Crystal; Symmetry; Case; Functional; Remark; Result; measured
hexagonal Na3TeH; P6_3/mmc, No. 194; selenium on the tellurium site (SeTe), 1 out of 6; DFT (r2SCAN); -; "a-axis lattice constant 6.604 Å; length of lattice vector c 5.458 Å; ⟨d⟩ from the doped site to its 12 NNs 3.279 Å; relative change in volume per atom -2.232 %"; -
Sc2S3; C2/c; P substituting for S (site 1 of 2), 1 in 30; hybrid DFT (HSE06); -; "a-axis lattice constant 6.504 Å; lattice constant b 10.96 Å; length of lattice vector c 6.358 Å; ⟨d⟩ from the doped site to its 4 NNs 2.647 Å; relative change in volume per atom 0.302 %"; -
orthorhombic Ti3SiC; Cmcm, No. 63; molybdenum on the titanium site (MoTi) (14-fold site), 1 out of 18; DFT (PBEsol); -; "a-axis lattice constant 3.138 Å; lattice constant b 10.28 Å; length of lattice vector c 8.156 Å; ⟨d⟩ from the doped site to its 2 NNs 2.114 Å; relative change in volume per atom -0.498 %"; -
rhombohedral CaLa2Ir; R3m, No. 160; yttrium on the lanthanum site (YLa) (site 1 of 2), 1 out of 14; DFT (PBEsol); -; "a-axis lattice constant 4.148 Å; length of lattice vector c 28.42 Å; ⟨d⟩ from the doped site to its 3 NNs 2.775 Å; relative change in volume per atom -0.834 %"; -
orthorhombic Sc3Cu2Ga3; Cmcm, No. 63; hafnium on the scandium site (HfSc) (next to 4 Cu, 7 Ga and 4 Sc), 1 out of 18; DFT (r2SCAN); -; "a-axis lattice constant 4.113 Å; lattice constant b 9.863 Å; length of lattice vector c 13.59 Å; ⟨d⟩ from the doped site to its 15 NNs 3.083 Å; relative change in volume per atom -0.324 %"; -
Pt5S3Se5Te2; P3m1; -; r2SCAN+D3(BJ); -; "a-axis lattice constant 3.731 Å; length of lattice vector c 26.30 Å"; -
Sr2PdNi3Ge4; C222; Al substituting for Ge (site 1 of 3), 1 in 12; DFT (PBEsol); -; "a-axis lattice constant 5.933 Å; lattice constant b 5.938 Å; length of lattice vector c 9.878 Å; ⟨d⟩ from the doped site to its 4 NNs 2.454 Å; relative change in volume per atom 0.054 %"; -
orthorhombic FeTi2O5; Cmcm, No. 63; -; DFT (r2SCAN); -; "a-axis lattice constant 3.750 Å; lattice constant b 9.712 Å; length of lattice vector c 10.08 Å"; a = 3.756, b = 9.812, c = 10.093 Å (diffraction, on the paper's own axes)
orthorhombic SrAu2Ga2; Cmme, No. 67; mercury on the gallium site (HgGa) (5-fold site), 1 out of 12; DFT (r2SCAN); -; "a-axis lattice constant 6.375 Å; lattice constant b 6.420 Å; length of lattice vector c 10.62 Å; ⟨d⟩ from the doped site to its 5 NNs 2.842 Å; relative change in volume per atom 1.738 %"; -
spinel ZnGa2O4; Fd-3m, No. 227; selenium on the oxygen site (SeO), 1 out of 16; DFT (r2SCAN); -; "a-axis lattice constant 8.476 Å; ⟨d⟩ from the doped site to its 4 NNs 2.348 Å; relative change in volume per atom 5.441 %"; -
Ti4CSb2P; P-3m1; As substituting for Sb, 1 in 8; DFT (r2SCAN); -; "a-axis lattice constant 3.406 Å; length of lattice vector c 12.91 Å; ⟨d⟩ from the doped site to its 6 NNs 2.726 Å; relative change in volume per atom -1.278 %"; -
orthorhombic TiWB2; Pmc2_1, No. 26; -; DFT (r2SCAN); -; "a-axis lattice constant 3.079 Å; lattice constant b 4.504 Å; length of lattice vector c 5.915 Å; calculated density 10.26 g/cm³; mean nearest-neighbour distance 2.081 Å; minimum atomic pair distance r_min 1.846 Å"; -
monoclinic Zr2B; C2/m, No. 12; -; DFT (r2SCAN); -; "a-axis lattice constant 12.65 Å; lattice constant b 3.264 Å; length of lattice vector c 5.007 Å; calculated density 6.311 g/cm³; mean nearest-neighbour distance 2.312 Å; angle between the a and c axes of the conventional cell 100.4 degrees"; -
hexagonal ordered Ga0.5Al0.5Te; P-6m2, No. 187; -; r2SCAN+D3(BJ); -; "a-axis lattice constant 4.078 Å; length of lattice vector c 17.12 Å"; -
orthorhombic Bi3InSe6; Cmc2_1, No. 36; tin on the indium site (SnIn), 1 out of 4; DFT (r2SCAN); -; "a-axis lattice constant 11.56 Å; lattice constant b 14.45 Å; length of lattice vector c 7.027 Å; ⟨d⟩ from the doped site to its 4 NNs 2.568 Å; relative change in volume per atom 0.990 %"; -
rhombohedral MnHfF6; R-3, No. 148; -; DFT (r2SCAN); doubtful: the cell may not be fully relaxed; "a-axis lattice constant 5.794 Å; length of lattice vector c 14.22 Å"; c = 14.11 Å (LiSbF6 type, low-temperature form, at or below 185 K)
monoclinic Pd3Nb6S17Br; Cm, No. 8; -; r2SCAN+D3(BJ); -; "a-axis lattice constant 11.97 Å; lattice constant b 9.876 Å; length of lattice vector c 10.07 Å"; -
delafossite CuGaO2; R-3m, No. 166; tellurium on the copper site (TeCu), Te doping level: 25%; DFT (r2SCAN); -; "a-axis lattice constant 2.965 Å; length of lattice vector c 18.06 Å; ⟨d⟩ from the doped site to its 2 NNs 2.099 Å; relative change in volume per atom 4.383 %"; -
Ga2AlAs3; P31m; Cd substituting for Ga (site 1 of 2), 1 in 12; DFT (r2SCAN); -; "a-axis lattice constant 6.948 Å; length of lattice vector c 6.613 Å; ⟨d⟩ from the doped site to its 4 NNs 2.592 Å; relative change in volume per atom 1.088 %"; -
trigonal ordered InP0.625As0.375; P3m1, No. 156; -; DFT (r2SCAN); -; "a-axis lattice constant 4.220 Å; length of lattice vector c 27.74 Å"; -
tetragonal LaZnRhGe2; I-4m2, No. 119; -; DFT (r2SCAN); -; "a-axis lattice constant 4.207 Å; length of lattice vector c 10.71 Å"; -
hexagonal RhSn; P6_3/mmc, No. 194; -; DFT (r2SCAN); -; "a-axis lattice constant 3.918 Å; length of lattice vector c 5.731 Å; calculated density 9.660 g/cm³; mean nearest-neighbour distance 2.678 Å; minimum atomic pair distance r_min 2.678 Å"; -
hexagonal MnPt3; P6_3/mmc, No. 194; -; DFT (r2SCAN); -; "a-axis lattice constant 5.516 Å; length of lattice vector c 9.106 Å; calculated density 17.72 g/cm³; mean nearest-neighbour distance 2.751 Å; minimum atomic pair distance r_min 2.740 Å"; -
hexagonal LuFe2; P6_3/mmc, No. 194; titanium on the lutetium site (TiLu), Ti doping level: 25%; DFT (PBEsol); doubtful; "a-axis lattice constant 4.891 Å; length of lattice vector c 7.999 Å; ⟨d⟩ from the doped site to its 16 NNs 2.876 Å; relative change in volume per atom -3.479 %"; -